Calculated properties

When orthorhombic Mn2FeNi in Pmm2 (pressure: 6 GPa) is calculated with MEAM (force field) (remark: without LO-TO splitting), the ω_max(Γ) is 271 cm-1.
As measured, unstrained WC (P-6m2) has a volume of 10.38 Å³/atom (diffraction). We ran PBEsol on hexagonal tungsten carbide (+0.8% strain applied along the [0001] axis) and found that its mean atomic volume is 10.4 A^3/atom.
We ran r²SCAN+SOC on orthorhombic BaCaCuAg in Amm2 and found that its calculated band-gap energy is 0.00 eV.
Experiment gives unstrained Ca2V2O7 (P-1) a band gap of 2.67 eV (powder, UV-visible absorption edge). We ran BEEF-vdW on triclinic calcium pyrovanadate (Ca2V2O7) in P-1 (+3% [010] uniaxial strain, lateral dimensions fixed) and found that its calculated band-gap energy is 2.82 eV.
We ran LDA+SOC on Cd2PtAg in P4/mmm (on the lattice of Mg2PtAg) (remark: doubtful) and found that its Fermi-surface average of v_F is 7.609 10⁵ m/s.
When MoSi2-type Au2Al in I4/mmm (+2% biaxial strain in the (110) plane) is calculated with PBEsol, the mean atomic volume is 16.4 A^3/atom.
When Sr2N2Cl in C2/c (-3% biaxial strain in the (001) plane) is calculated with PBEsol, the lowest optical-branch frequency at the BZ center (negative for an imaginary mode) is 88.85 cm-1.
When cubic YInF6 in Fm-3m is calculated with SevenNet-0 (machine-learned potential), the E_f is -3.28 eV atom⁻¹.
When trigonal HgMn3SeTe3 in P3m1 is calculated with PET-OMat-S (machine-learned potential) (remark: not the ground state), the bulk elastic modulus is 36 GPa.
We ran r2SCAN on rhombohedral CaNi4O8 in R-3m ((0001) in-plane biaxial strain of +1.5%, no out-of-plane cell relaxation) (remark: without LO-TO splitting) and found that its ω_max(Γ) is 629 cm-1.
When tetragonal RbAuS2 in P4/mbm is calculated with BEEF-vdW (remark: doubtful), the harmonic mean of the directional hole effective masses is 6.171 m₀.
When Ca2SbPtN2 in Pmmm is calculated with PBEsol, the density of states N(E) averaged over approximately E_F ± 0.2 eV is 0.346 states/eV per atom, the arithmetic mean of the Voigt and Reuss shear moduli is 36.52 GPa, the isotropic Young's modulus in the Voigt–Reuss–Hill (VRH) scheme is 96.21 GPa, the ħω_p (directional average) is 4.753 eV, the mean ρ_0 × λ over crystal directions is 15.67 10⁻¹⁶ Ω m² and the Poisson's ratio from the Hill-averaged bulk and shear moduli is 0.317.
We ran HSE06 on orthorhombic TiW2C2 in Immm and found that its bulk elastic modulus is 279 GPa.
We ran r²SCAN-L on NbMoGe2 in Imm2 and found that its E_f is -0.07 eV atom⁻¹.
We ran HISS on NaFeTiS4 in Cm (at 2.5 GPa) and found that its net magnetization is 0.14 Bohr magnetons per atom.
We ran HSE06 on Hg2ZnSeTe2 in Cm and found that its calculated band-gap energy is 0.44 eV.